DFT results

HSE06 gives orthorhombic Al5P3Se3 (Pmm2) a calculated VBM–CBM gap of 1.65 eV.
r2SCAN gives Co9S8 (Fm-3m) a mass per unit volume of 5.68 g/cm^3, a formation energy ΔE_cp relative to the most competing phases of 50 meV per atom, an atomisation energy per atom of 4.32 eV/atom and a density of states at the Fermi level of 0.30 per eV per atom. Experiment gives Co9S8 (Fm-3m) a density of 5.34 g/cm³ (pentlandite, X-ray cell) and a cohesive energy of 4.23 eV per atom.
r2SCAN predicts that cubic K3Sb (Fm-3m) has a mass per unit volume of 2.63 g/cm^3, a formation energy ΔE_cp relative to the most competing phases of 15 meV per atom and an atomisation energy per atom of 1.82 eV/atom. Experiment gives it a density of 2.59 g/cm³ (cubic, X-ray density).
r2SCAN gives cubic sodium monoxide (Fm-3m) a G of 35 GPa and a Young's modulus of 85 GPa.
r2SCAN predicts that the (221) L12 Fe3Ni surface has a γ_surf of 2.39 J/m^2.
PBEsol+DMFT at 600 K with a fixed double counting gives cubic iron mononitride (F-43m) (double counting: fixed, bands: pbesol, kelvin: 600) a proportion of states on the magnetic ions at the poorer edge of the DMFT band gap, defined as 0 if the gap is absent or set by a broad band of 0.00 %.
HSE06 predicts that tetragonal NaGaTe2 (I4/mcm) has a calculated smallest direct band-gap energy E_g,dir of 1.04 eV.
the RPA on formation and cohesion (on r2SCAN's orbitals) gives chalcopyrite CuGaTe2 (I-42d) an E_coh (RPA) of 3.00 eV/atom and an E_f (RPA) of -0.39 eV/atom. In experiments on it, the cohesive energy is 3.239 eV per atom (heat of atomization) and the formation enthalpy is -0.4358 eV/atom.
r2SCAN gives the (11-3) double perovskite Ca2ScSbO6 surface a γ_surf of 1.49 J/m^2.
r2SCAN gives Cu2CdSiSeS3 (Cm) a bulk modulus B of 78 GPa.
the RPA on the volume (on r2SCAN's orbitals) gives trigonal BaMg2Sb2 (P-3m1) an equilibrium volume V_0 within the random phase approximation (RPA) of 31.72 Å3/atom. Experimentally, it has a volume of 31.92 Å³/atom (diffraction).
r2SCAN predicts that hexagonal ScHf (P-6m2) has a mass per unit volume of 8.00 g/cm^3, a formation energy ΔE_cp relative to the most competing phases of 39 meV per atom, an atomisation energy per atom of 5.16 eV/atom and a density of states at the Fermi level of 1.12 per eV per atom.
r2SCAN predicts that tetragonal YMn4Al8 (I4/mmm) has a calculated VBM–CBM gap of 0.00 eV.
r2SCAN predicts that NaSbP2S6 (P21) has a mass per unit volume of 2.79 g/cm^3, a formation energy ΔE_cp relative to the most competing phases of 5 meV per atom and an atomisation energy per atom of 3.33 eV/atom.
r2SCAN+rVV10 predicts that tetragonal CdSnGeAsP (I41md) has a net magnetization of 0.00 μB per atom.
r2SCAN+U+rVV10 predicts that VMoO5 (P4/n) has a bulk modulus B of 38 GPa.
r2SCAN+rVV10 predicts that tetragonal AgCd2GaTe4 (I-42m) has a formation energy per atom of -0.40 eV/atom.
r2SCAN+U gives monoclinic Li4Mo3O8 (C2) a bulk modulus B of 76 GPa.
r2SCAN gives tetragonal LaFe9Si4 (I4/mcm) a site magnetic moment (max.) of 2.57 μ_B, a magnetization of 1.33 T, a Fermi-level spin polarization magnitude of 5 % and an E(lowest non-FM order) − E(FM) of 6 meV per magnetic atom.
an optimally tuned hybrid (PBE-based) predicts that Ba4Sn3O10 (Cmce) has an optimally tuned α_SR of 25.6 % and a quadratic spread of the Wannier function used to tune the functional of 1.28 Å².
r2SCAN+rVV10 gives monoclinic LaBiOS2 a net magnetization of 0.00 μB per atom.
r2SCAN gives cubic TiTaRu2 (Fm-3m) a bulk modulus B of 251 GPa.
r2SCAN gives tetragonal CuHg2AlS4 (I-4) a formation energy per atom of -0.59 eV/atom.
r2SCAN predicts that tetragonal KN3 (I4/mcm) has a formation energy per atom of -0.19 eV/atom. Experimentally, it has a formation enthalpy of -1.7 kJ/mol (298 K, tabulated standard enthalpy of formation).